Compound & Symmetry & Case & Method & Remark & Result & experiment \\
\hline
MoTaSe$_{4}$ & P-6m2, hexagonal & with -0.75% equibiaxial strain applied parallel to (0001) & LDA & - & density of states within about 0.4 eV of the Fermi level 0.376 states/eV per atom & - \\
IrBa$_{2}$O$_{4}$ & I4/mmm, tetragonal & neutral interstitial oxygen ($\mathrm{O_{i}}$), supercell of 35 atoms & r2SCAN & - & density of states within about 0.4 eV of the Fermi level 0.566 states/eV per atom & - \\
MoWTa & I4mm, tetragonal & titanium-on-tantalum substitution ($\mathrm{Ti_{Ta}}$), 1 in every 9 substituted & PBEsol & - & density of states within about 0.4 eV of the Fermi level 0.480 states/eV per atom & - \\
Mn$_{2}$LaGe$_{2}$ & I4/mmm, tetragonal & - & PBEsol & - & density of states within about 0.4 eV of the Fermi level 0.683 states/eV per atom; spin polarisation near the Fermi level -22.46 %; largest spin moment on one atom 1.958 μB & ordered moment 3 μB (for Mn, 2 K, neutron diffraction) \\
IrLaGe$_{3}$ & I4mm, tetragonal & silicon-on-germanium substitution ($\mathrm{Si_{Ge}}$) (4-fold site), x_Si = 16.7% & LDA & - & density of states within about 0.4 eV of the Fermi level 0.320 states/eV per atom & - \\
RuWN & P4/nmm, tetragonal & carbon-on-nitrogen substitution ($\mathrm{C_{N}}$), x_C = 25% & revTPSS & - & density of states within about 0.4 eV of the Fermi level 0.629 states/eV per atom & - \\
MoWTa$_{2}$P$_{4}$ & Amm2, orthorhombic & - & r2SCAN & - & density of states within about 0.4 eV of the Fermi level 0.326 states/eV per atom & - \\
CoMnLi$_{2}$P$_{2}$ & P-4m2, tetragonal & - & r2SCAN & doubtful & density of states within about 0.4 eV of the Fermi level 0.490 states/eV per atom & - \\
ordered Zr$_{0.5}$Ti$_{0.5}$Si$_{2}$ & Amm2, orthorhombic & neutral silicon vacancy ($\mathrm{V_{Si}}$) (site 4 of 4), supercell of 54 atoms & PBE & - & density of states within about 0.4 eV of the Fermi level 0.274 states/eV per atom & - \\
WSiC$_{2}$ & P3m1, trigonal & tantalum-on-tungsten substitution ($\mathrm{Ta_{W}}$) (site 1 of 2), 1 in every 8 substituted & PBEsol & - & density of states within about 0.4 eV of the Fermi level 0.335 states/eV per atom & - \\
NiAg2Cu2Al5 & Cm & - & r2SCAN & - & density of states within about 0.4 eV of the Fermi level 0.234 states/eV per atom & - \\
ordered NbAs$_{0.5}$P$_{0.5}$ & Imm2, orthorhombic & neutral niobium vacancy ($\mathrm{V_{Nb}}$) (next to 4 As and 2 P), 36-atom simulation cell, +2% equibiaxial strain parallel to (001), a {001} plane of the underlying tetragonal lattice & PBE & - & density of states within about 0.4 eV of the Fermi level 0.450 states/eV per atom & - \\
Ga2PSb & P3m1 & neutral P vacancy, 36-atom cell & PBEsol & - & density of states within about 0.4 eV of the Fermi level 0.160 states/eV per atom & - \\
TaTiC$_{2}$ & P4/mmm, tetragonal & hafnium-on-titanium substitution ($\mathrm{Hf_{Ti}}$), 1 in every 8 substituted & PBEsol & - & density of states within about 0.4 eV of the Fermi level 0.294 states/eV per atom & - \\
Si$_{2}$CGe & P3m1, trigonal & neutral silicon-on-germanium antisite defect ($\mathrm{Si_{Ge}}$) (site 1 of 2), supercell of 32 atoms & GFN1-xTB (tight binding) & - & density of states within about 0.4 eV of the Fermi level 0.066 states/eV per atom & - \\
ZrSeTe & - & bismuth-on-tellurium substitution ($\mathrm{Bi_{Te}}$) in a sheet, in-plane strain ε$_{xx}$ = ε$_{yy}$ = -2%, 25% Bi & LDA & - & density of states within about 0.4 eV of the Fermi level 0.398 states/eV per atom & - \\